Simulation summary

DFT (PBE) gives TaAgRb$_{2}$Se$_{4}$ (space group Fddd) a volume of 48 Å³ per atom.
DFT (r2SCAN) predicts that Gd15YO20Se4 (space group Pm) has a volume of 16 Å³ per atom.
DFT (r2SCAN) gives VSr$_{2}$H$_{2}$O$_{2}$ (space group I4/mmm) a volume of 15 Å³ per atom.
r²SCAN+rVV10 predicts that RbF·2H$_{2}$O (space group Ama2) has a volume of 11 Å³ per atom.
r²SCAN0 predicts that BeSiF$_{6}$ (space group R$\bar{3}$) has a volume of 9 Å³ per atom.
r²SCAN+rVV10 predicts that RbCdCl3 (space group Pnma) has a volume of 27 Å³ per atom. As measured, it has a volume of 26.90 Å³/atom (diffraction).
hybrid DFT (HSE06) gives Be(HCO$_{3}$)(OH) (space group Cc) a volume of 10 Å³ per atom.
r²SCAN+rVV10 predicts that CdO$_{2}$H$_{2}$ (space group Cm) has a volume of 10 Å³ per atom. Measurements on it find a volume of 9.85 Å³/atom (diffraction).
DFT (r2SCAN) predicts that CuLuBa$_{2}$O$_{4}$ (space group P4/mmm) has a volume of 18 Å³ per atom.
DFT (r2SCAN) predicts that CaNiSi (space group Pnma) (no spin) has a volume of 17 Å³ per atom.
r²SCAN+rVV10 predicts that Mn2NiAl (space group P4mm) has a volume of 13 Å³ per atom.
DFT (r2SCAN) gives NiTiZr (space group Cmcm) a volume of 16 Å³ per atom.